DFT results

Within rev-vdW-DF2, orthorhombic CaCdOTe [Cmcm, no. 63] is found to have a cell volume per atom of 22.7 A^3/atom.
Within GGA-PBE, tetragonal Sr2ZrMnO6 [P4/mmm, no. 123] (remark: not the ground state; doubtful) is found to have a density of states N(E) averaged over approximately E_F ± 0.2 eV of 0.171 states/eV per atom and a DOS spin polarization near E_F of 65.24 %.
rhombohedral ordered Zn0.5Cd0.5GeO3 [R3, no. 146] was studied in LDA, where its computed band gap equals 1.99 eV.
rhombohedral Ca2TiGeO6 [R3, no. 146] was studied in MACE-MPA-0 (machine-learned potential), where its minimum optical phonon frequency ω_min at the Γ point (imaginary modes negative) equals 163.7 1/cm.
Within GGA-PBE, VWO5 [Pmma] is found to have a cell volume per atom of 11.3 A^3/atom.
Within r2SCAN+D3(BJ), Sb4SeTe5 [P1] (+1% biaxial strain in the (010) plane, other dimensions held) is found to have a strain energy per atom of 1.292 meV atom⁻¹ and a mean in-plane normal stress in the tension-positive convention of 0.662 GPa.
Within r²SCAN, rock-salt zinc oxide [Fm-3m, no. 225] is found to have a computed band gap of 1.54 eV. Experiment gives ZnO (adamantine, P63mc) a band gap of 3.3 eV (300 K).
HfCo6Ge6 [P6/mmm] was studied in r²SCAN (remark: doubtful: it includes the strain energy of another functional's geometry), where its E_form equals -0.20 eV per atom.
Within r2SCAN+D3(BJ)-ATM, Ca3Ag3PAs2 [P-6] (+1.2% biaxial strain in the (0001) plane) is found to have a cell volume per atom of 20.9 A^3/atom.
Within r²SCAN, B2 CdAu [Pm-3m] is found to have a density of states N(E) averaged over approximately E_F ± 0.2 eV of 0.242 states/eV per atom and a Fermi velocity averaged over the Fermi surface of 15.89 10⁵ m/s.
Within HSE06, zinc-blende CdS [F-43m] is found to have a computed band gap of 1.73 eV. Measurements on CdS (F-43m) find a band gap of 2.4 eV (zincblende, 300 K, direct).
Within HSE06@PBE, InGaP2 [P3m1] (-2.25% biaxial strain in the (10-10) plane) is found to have a computed E_g (direct) of 1.306 eV. In experiments on unstrained InGaP2 (alloy, F-43m), the band gap is 1.9 eV (295 K).
HfGeO4 [P4/mmm] was studied in TPSS (remark: doubtful: it includes the strain energy of another functional's geometry), where its E_form equals -2.22 eV per atom.
tetragonal MoFe2Al [I4/mmm, no. 139] (+1.5% biaxial strain in the (001) plane) was studied in EAM (force field) (remark: doubtful), where its strain energy per atom equals 3.148 meV atom⁻¹ and its mean in-plane normal stress in the tension-positive convention equals 2.444 GPa.
Within revPBE, cubic Ba2SnTiO6 [Fm-3m, no. 225] (remark: doubtful: it includes the strain energy of another functional's geometry) is found to have a relative energy vs. the Pmm2 polymorph of -0.31 meV atom⁻¹.
tetragonal Gd2CuHgAl6 [P4mm, no. 99] was studied in PBE+U, where its largest local spin magnetic moment μ_spin equals 6.940 μB.
rhombohedral RuCu4Al10 [R-3m, no. 166] was studied in MACE-MPA-0 (machine-learned potential), where its cell volume per atom equals 16.4 A^3/atom.
Within rev-vdW-DF2, trigonal MoSnTe4 [P3m1, no. 156] is found to have an E_form of 0.04 eV per atom.
NaCl-type mercury sulfide (at 2 GPa) was studied in PBEsol+D3(BJ)+SOC, where its density of states N(E) averaged over approximately E_F ± 0.2 eV equals 0.428 states/eV per atom and its Fermi velocity averaged over the Fermi surface equals 6.263 10⁵ m/s.
InGa3B2Sb6 [P3m1] was studied in GGA-PBEsol, where its cell volume per atom equals 25.7 A^3/atom.
Within r²SCAN, MnP-type iron arsenide [Pnma, no. 62] (-2.4% biaxial strain in the (010) plane) (remark: doubtful) is found to have a density of states N(E) averaged over approximately E_F ± 0.2 eV of 0.138 states/eV per atom.
Within r2SCAN+D3(BJ), trigonal Cu2InScO4 [P-3m1, no. 164] is found to have a computed band gap of 1.09 eV.
hcp cobalt [P63/mmc, no. 194] (at 15 GPa) was studied in PET-OMat-S (machine-learned potential), where its minimum optical phonon frequency ω_min at the Γ point (imaginary modes negative) equals 226.8 1/cm.
Within AM05, tetragonal Nb2Zr2N3 [I4/mmm, no. 139] (+1.2% uniaxial strain along [110]) is found to have a computed band gap of 0.00 eV.